Calculated properties

Formula  Symmetry  Case  Theory  Remark  Result  experiment
BaTeI  Immm  -  PBEsol+D3(BJ)  without LO-TO splitting  highest Γ-point phonon frequency 161 cm^-1  -
Hg2Zn4SeTe5  P3m1  -  Stillinger-Weber (force field)  without LO-TO splitting  highest Γ-point phonon frequency 290 cm^-1  -
TaC  Cmcm  fixed TaB cell  HSE06  -  average DOS within approximately ±0.2 eV of the Fermi level 0.385 states/eV per atom; average Fermi velocity 7.518 10⁵ m/s  -
ZnAgCl$_3$  P-31m  -  PBEsol  -  elastic stiffness c33 25.81 GPa; elastic stiffness c44 0.75 GPa; Poisson's ratio (Hill) 0.400  -
PdIn$_3$Zn$_4$  P4/mmm  -  HSE06  -  V/N 19.1 Å³ per atom  -
Fe2NiSi  F-43m  -  vdW-DF  -  V/N 11.9 Å³ per atom  -
ZrTiZnGa  I-4m2  -  r²SCAN  -  phonon contribution to the basal-plane electrical resistivity at 300 K 32.04 μΩ cm; c-axis resistivity due to electron-phonon scattering at 300 K 84.12 μΩ cm; electron-phonon mass enhancement parameter λ 0.413; electron mean free path at 300 K 3.705 nm  -
AgAlSe$_2$  P-4m2  (001)-plane biaxial strain: -1.2%  r²SCAN  -  V/N 24.3 Å³ per atom  unstrained AgAlSe2 (I-42d): volume = 23.83 Å³/atom (diffraction)
Al$_4$AsTe$_3$  I4/mmm  -  PBEsol  without LO-TO splitting  highest Γ-point phonon frequency 234 cm^-1  -
K$_2$PdH$_6$  Fm-3m  -  LDA  -  effective mass of electrons 0.55 m0  -
SrOBr  C2/m  fixed CaOBr cell  rVV10  -  lowest zone-center optical phonon frequency (negative if imaginary) 60.79 cm^-1  -
Li$_5$InF$_8$  I-4m2  -  vdW-DF2  -  harmonic average of the effective mass of holes over crystal directions 3.785 m0  -
Ag$_2$GaBO$_4$  I-4  -  LDA  -  calculated minimum direct energy gap 0.753 eV  -
Zn$_5$Se$_3$Te$_2$  R3m  -  HSE06  -  calculated minimum direct energy gap 1.472 eV; harmonic average of the effective mass of holes over crystal directions 0.279 m0  -
La$_2$ScCu  P4mm  -  PBEsol  -  compression modulus 39 GPa  -
Co$_7$Al  Fm-3m  -  PET-OMat-S (machine-learned potential)  -  aggregate compressional wave velocity V$_P$ 5.515 km s⁻¹; isotropic aggregate V$_S$ 3.030 km s⁻¹; Debye temperature from elastic constants 451.2 K  -
PtSi  Pm-3m  -  rev-vdW-DF2  without LO-TO splitting  highest Γ-point phonon frequency 92 cm^-1  -
Cd$_6$SeS$_3$Te$_2$  C2  -  PBEsol  -  V/N 28.2 Å³ per atom  -
In$_2$Al$_3$As$_5$  I-4m2  at 1 gigapascals  CAM-B3LYP  -  lowest zone-center optical phonon frequency (negative if imaginary) 56.66 cm^-1  -
La$_2$BiSb  P4/mmm  -  r²SCAN+rVV10  -  V/N 35.6 Å³ per atom  -
AuCu5Sn2  I4/mmm  -  PBEsol  -  room-temperature resistivity 9.1 μΩ cm  -
Cd$_3$HgZn$_2$Te$_6$  P3m1  at 1 gigapascals  vdW-DF-C09  -  V/N 32.0 Å³ per atom  -
SrPbCdO2ICl  Cm  -  HSE06  -  calculated minimum direct energy gap 4.048 eV  -
Ir$_2$PdZn$_4$  I4/mmm  -  PBEsol  -  average DOS within approximately ±0.2 eV of the Fermi level 0.216 states/eV per atom; Hill-averaged shear modulus G$_H$ 74.76 GPa; Young's modulus (Voigt–Reuss–Hill average) 196.3 GPa; elastic stiffness c11 224.7 GPa; elastic stiffness c12 144.3 GPa; elastic stiffness c13 145.6 GPa  -
Zn$_2$GeSiAs$_4$  I-42m  -  PBEsol  -  elastic stiffness c44 51.65 GPa; Poisson's ratio (Hill) 0.266; aggregate compressional wave velocity V$_P$ 4.955 km s⁻¹; isotropic aggregate V$_S$ 2.798 km s⁻¹; Debye temperature from elastic constants 331.6 K  -
Ti2CN4  P-3m1  -  PBEsol  -  formation energy -0.97 eV/atom  -
CaAu$_2$In  P4/mmm  -  PET-OMAD-S (machine-learned potential)  without LO-TO splitting  highest Γ-point phonon frequency 200 cm^-1  -
ScInN$_2$  P4/nmm  (001)-plane biaxial strain: -0.75%  HSE06  -  calculated minimum direct energy gap 1.701 eV  -
AgCuIn$_2$Se$_4$  I-42m  -  PBEsol  -  formation energy -0.38 eV/atom  -
Ga$_3$Al$_4$As$_7$  I-4m2  -  PBEsol  -  elastic stiffness c13 52.21 GPa; elastic stiffness c33 108.3 GPa; elastic stiffness c44 52.52 GPa; Poisson's ratio (Hill) 0.258; Vickers hardness (empirical model) 6.191 GPa; aggregate compressional wave velocity V$_P$ 5.354 km s⁻¹  -
Y$_2$CuAgSn  Amm2  -  r²SCAN  -  lattice parameter a 3.617 Å; b-axis lattice constant 4.424 Å; lattice parameter c 14.06 Å; mass density 6.908 g/cc; average nearest-neighbor distance 2.804 Å; shortest Ag–X distance (X in the first shell) 2.615 Å  -
Sc$_2$ZrN  Immm  -  HSE06  -  average DOS within approximately ±0.2 eV of the Fermi level 0.587 states/eV per atom; average Fermi velocity 3.396 10⁵ m/s  -